First-principles data

[r²SCAN] Ti4Co7Ge6 (Im-3m) (remark: doubtful): DOS within ~0.4 eV of EF = 0.536 states/eV per atom
[r2SCAN+D3(BJ)] cubic SrTiO₃ (Pm3̄m), +4.5% biaxial strain in the (001) plane, other dimensions held (remark: without LO-TO splitting): ω_max(Γ) = 491 cm^-1 [lab value: unstrained SrTiO3 (cubic perovskite, Pm-3m): highest zone-centre phonon = 546.1 cm⁻¹ (single crystal, 300 K, FTIR reflectivity)]
[GFN1-xTB (tight binding)] ordered Ge₀.₃₇₅Si₀.₆₂₅ (Pmm2), +4.5% biaxial strain in the (001) plane: volume = 23.8 A^3/atom
[PBE] Hf2ZrBC2 (P3m1), +2% uniaxial strain along [0001]: average Poisson strain = -0.488 %
[PET-OMat-S (machine-learned potential)] MnNbP₂ (P3̄m1): elastic constant C44 = 169.2 GPa, isotropic Poisson ratio (VRH) = 0.234, aggregate compressional wave velocity VP = 6.628 km s⁻¹, transverse elastic wave velocity in the polycrystal = 3.908 km s⁻¹, Debye temperature ΘD from the average sound velocity = 525.9 K
[PBE] ScAl₂InO₆ (R3): average electron effective mass = 0.40 mₑ
[PBEsol] GaTaC₂ (P6₃mc): volume = 13.4 A^3/atom
[PBEsol] ordered CdSe₀.₄Te₀.₆ (I4̄m2): volume = 31.7 A^3/atom
[PBEsol] rock-salt TaC (Fm-3m) (remark: without LO-TO splitting): ω_max(Γ) = 561 cm^-1
[PBE] ZrSeTe, sheet, -1.6% uniaxial strain in its plane, at right angles to a shortest lattice vector (remark: doubtful): work function Φ = 4.93 eV
[PBEsol] Ga₂SeTe₂, nanosheet: DOS within ~0.2 eV of EF = 0.368 states/eV per atom
[PET-MAD-S 1.6 (machine-learned potential)] SnScSbS₄ (I4̄m2): heat of formation = -0.88 eV per atom